DFT results

According to DFT (r2SCAN), Cr2P5O16 (space group P2/c) has a magnetisation of 0.19 T.

At the r2SCAN+rVV10 level, CaEuI4 (space group P2/m) shows a magnetisation of 0.32 T.

At the r2SCAN+rVV10 level, Y2C electride (space group R-3m) shows a magnetisation of 0.049 T and a spin polarisation at Fermi level of -6 %.

At the DFT (r2SCAN) level, Y2Sc4Al3C3 (space group C2/c) shows a magnetisation of 0.052 T and a spin polarisation at Fermi level of -18 %.

Experimentally, FeNi (fcc, Fm-3m) has a saturation magnetisation of 1.6 T. According to DFT (r2SCAN), L10 FeNi has a magnetisation of 1.84 T and a spin polarisation at Fermi level of -55 %.

According to r2SCAN+rVV10, BaRh (space group P6_3/mmc) has a magnetisation of 0.12 T and a spin polarisation at Fermi level of -59 %.

According to r2SCAN+rVV10, Ba6PdN (space group C2/m) has a magnetisation of 0.018 T and a spin polarisation at Fermi level of 17 %.

At the r2SCAN+rVV10 level, Pu2TeI2 (space group R-3m) shows a magnetisation of 0.76 T and a spin polarisation at Fermi level of 60 %.

According to DFT (r2SCAN), cementite-type Co3C has a magnetisation of 1.27 T and a spin polarisation at Fermi level of -60 %.

According to r2SCAN+rVV10, CrV2Te6 (space group C2/m) has a magnetisation of 0.26 T and a spin polarisation at Fermi level of 46 %.

At the r2SCAN+rVV10 level, PaOI2 (space group R3m) shows a magnetisation of 0.11 T.

At the r2SCAN+rVV10 level, CaYNi2 (space group R3m) shows a magnetisation of 0.072 T and a spin polarisation at Fermi level of 15 %.

According to r2SCAN+rVV10, CaNi (space group P6_3/mmc) has a magnetisation of 0.025 T and a spin polarisation at Fermi level of 29 %.

At the r2SCAN+U+rVV10 level, LiVI4 (space group P-1) shows a magnetisation of 0.12 T.

According to DFT (r2SCAN), Sr4MgFe3O12 (space group Im-3m) has a magnetisation of 0.53 T and a spin polarisation at Fermi level of -31 %.

At the DFT (r2SCAN) level, V3O5F (space group Pmn2_1) shows a magnetisation of 0.51 T and a spin polarisation at Fermi level of 100 %.

According to r2SCAN+U, Y2V2O7 (space group Fd-3m) has a magnetisation of 0.19 T.

At the r2SCAN+rVV10 level, Sr6PtN (space group C2/m) shows a magnetisation of 0.020 T and a spin polarisation at Fermi level of 22 %.

Measurements on MnB (Cmcm) find a saturation moment per atom of 0.77 μB (10 K, vibrating-sample magnetometry). According to DFT (r2SCAN), CrB-type MnB has a magnetisation of 1.46 T and a spin polarisation at Fermi level of 8 %.

According to r2SCAN+U, NiF3 (space group R-3) has a magnetisation of 0.27 T.

According to r2SCAN+U, Mn3O(PO4)3 (space group P2_1/m) has a magnetisation of 0.52 T and a spin polarisation at Fermi level of 100 %.

At the r2SCAN+rVV10 level, SrPu3Br8 (space group R-3m) shows a magnetisation of 0.51 T and a spin polarisation at Fermi level of 100 %.

According to r2SCAN+rVV10, RuBr2F (space group Immm) has a magnetisation of 0.13 T and a spin polarisation at Fermi level of -100 %.

According to DFT (r2SCAN), GdMo2Al4 (space group I4/mmm) has a magnetisation of 0.68 T and a spin polarisation at Fermi level of 20 %.

At the DFT (r2SCAN) level, Mn3V(PO4)6 (space group R3) shows a magnetisation of 0.057 T and a spin polarisation at Fermi level of 88 %.

According to r2SCAN+rVV10, BaSrCuGa (space group R3m) has a magnetisation of 0.026 T and a spin polarisation at Fermi level of 63 %.

According to r2SCAN+U, KV4O10 (space group Cmcm) has a magnetisation of 0.059 T and a spin polarisation at Fermi level of 100 %.

According to r2SCAN+U+rVV10, CoMnO4 (space group Pmc2_1) has a magnetisation of 0.76 T.

At the r2SCAN+rVV10 level, PaOBr2 (space group R3m) shows a magnetisation of 0.12 T and a spin polarisation at Fermi level of 100 %.

According to r2SCAN+U, Ruddlesden-Popper Sr3Fe2O7 has a magnetisation of 0.62 T and a spin polarisation at Fermi level of 100 %.

As measured, Fe (Im-3m) has a saturation magnetisation of 2.16 T (α). According to DFT (r2SCAN), bcc Fe (space group Im-3m) has a magnetisation of 2.62 T and a spin polarisation at Fermi level of -66 %.

At the r2SCAN+rVV10 level, BaCaPtAl (space group R3m) shows a magnetisation of 0.065 T and a spin polarisation at Fermi level of 4 %.